- ordered GaAs0.75P0.25 [P-43m]: LDA bulk modulus 77 GPa
- HfTaS2Te2 [P2/m]: PBE density of states within about 0.2 eV of the Fermi level 0.468 states/eV per atom
- Fe2PtNi [Pmmm], (110) surface, 6.3 Å film: PBE density of states within about 0.2 eV of the Fermi level 0.815 states/eV per atom, spin polarisation near the Fermi level -69.98 %, largest spin moment on one atom 2.926 μB
- KH (potassium hydride) [Fm-3m], (001) surface, thickness t = 16.8 Å: optB88-vdW surface energy 0.25 J/m²
- FeIr3 [Pm-3m]: PBEsol (remark: doubtful) calculated band gap 0.00 eV
- AlCu [P4/mmm], (110) surface, 11.8 Å film: PBEsol work function 4.54 eV
- Sc2ZnSiO6 [P21/c]: PBEsol lattice constant a 4.940 Å, lattice constant b 5.284 Å, lattice constant c 8.765 Å
- CdGePAs(11-20) slab [R3m], thickness t = 8.1 Å: PBEsol mean distance to the nearest neighbour 2.407 Å, distance between the film's outermost nuclei 7.415 Å, shortest distance between two atoms 2.335 Å
- EuPd2Si2 [I4/mmm], (100) surface, 4.2 Å film: PBEsol calculated band gap 0.00 eV
- Ti2InN MAX phase, oxygen atom occupying a nitrogen lattice site, site fraction 1/8: PBEsol density of states within about 0.4 eV of the Fermi level 0.528 states/eV per atom
- 2H-cadmium(II) iodide, atomically thin sheet, 4-layer stack: PET-OMAD-S+D3(BJ) (machine-learned potential) cleavage energy 0.38 J/m²
- PdSe2 [Pa-3]: PBEsol density of states within about 0.4 eV of the Fermi level 0.561 states/eV per atom
- yttrium aluminum nitride (Y3AlN4) [R-3m], (11-20) surface, thickness t = 8.3 Å: PBEsol electron affinity 2.46 eV
- scandium lead niobium oxide (ScPb2NbO6) [Amm2], neutral oxygen-site vacancy (next to 1 Nb), 30-atom supercell, referenced to the pure elements: LDA formation energy 5.66 eV
- zincblende aluminum nitride(110) slab, thickness t = 13.9 Å: r2SCAN calculated smallest direct gap 3.425 eV [measured: AlN (F-43m): smallest direct gap 5.93 eV (film, spectroscopic ellipsometry)]
- orthorhombic zinc silicon nitride(100) slab [Pna21], thickness t = 13.1 Å: HSE06@PBE calculated band gap 3.51 eV